Simulation summary

Within EAM (force field), Ti2W5 in Fmmm, #69 (+2% uniaxial strain along [100]) is found to have an atomic volume of 16.5 Å³/atom.

Within GGA-PBE, HfNbN2 in P-6m2 is found to have an E_form of -1.36 eV atom⁻¹.

Bi2FeAlO6 in Fm-3m, #225 was studied in r2SCAN meta-GGA, where its degree of spin polarisation around EF equals -99.78 %.

Within mBJ, CuPt-ordered In0.5Ga0.5P in R3m, #160 (+1.5% biaxial strain in the (0001) plane, other dimensions held) is found to have a conduction-band effective mass of 0.13 m_e. As measured, In0.5Ga0.5P (partially ordered, R3m) has an electron mass of 0.08 m_e (film, from linear shift of interface free-electron to acceptor line in GaAs/In0.5Ga0.5P heterostructure, magneto-photoluminescence).

WO2 in P21/c was studied in PET-OMAD-S (machine-learned potential), where its atomic volume equals 9.9 Å³/atom. In the lab, WO2 (P21/c) shows a volume of 11.09 Å³/atom (diffraction).

Within PET-OMat-S (machine-learned potential), ordered Ta0.5Nb0.5C in P4/mmm, #123 is found to have a wavenumber of the lowest-lying optical phonon at the Brillouin zone centre (negative if imaginary) of 165.5 cm^-1.

Mg2CdZn3Te6 in P3m1, #156 was studied in GGA-PBEsol, where its conduction-band effective mass equals 0.10 m_e.

Within GGA-PBE, Ba2Mn2Sb3Bi in Immm, #71 is found to have an E_form of -0.53 eV atom⁻¹.